We ran GW (G0W0 from HSE06) on ScAuGe (F-43m, No. 216) (+1.6% axial strain in the [111] direction) and found that its calculated band gap is 0.40 eV. When La3Ga2 (I4/mmm, No. 139) (in the La3Cd2 lattice) is calculated with DFT-PBEsol, the calculated band gap is 0.00 eV. We ran DFT-HSE06 on HfZr4Ag (P4/mmm, No. 123) and found that its calculated band gap is 0.00 eV. We ran DFT-HSE06 on ScZr3Ge2 (P-4m2) and found that its calculated band gap is 0.00 eV. When Ba2La4S5O3 (Cm, No. 8) is calculated with DFT-HSE06, the calculated band gap is 3.32 eV. We ran DFT-HSE06 on MnCo2Ge (Fm-3m) (+1.6% uniaxial strain along [111], other dimensions held) and found that its calculated band gap is 0.00 eV. Measurements on unstrained MnCo2Ge (L21 Heusler, Fm-3m) find a band gap of 0 eV (metallic, no gap). We ran DFT (LDA) on SrCaAuSb (F-43m) (+0.75% uniaxial strain along [100]) and found that its calculated band gap is 0.32 eV. We ran r²SCAN0 on SrMg2N2 (P-3m1) (+2% biaxial strain in the (0001) plane, other dimensions held) and found that its calculated band gap is 3.83 eV. We ran DFT (LDA) on CaNi2Ga (R-3m, No. 166) and found that its calculated band gap is 0.00 eV. We ran DFT-HSE06 on TiNi4Ga (F-43m) and found that its calculated band gap is 0.00 eV. When MgZn2Se2Te (P3m1) is calculated with LAK, the calculated band gap is 1.30 eV. When CsK2In2I5 (C2/m, No. 12) is calculated with evGW0@r²SCAN, the calculated band gap is 3.74 eV.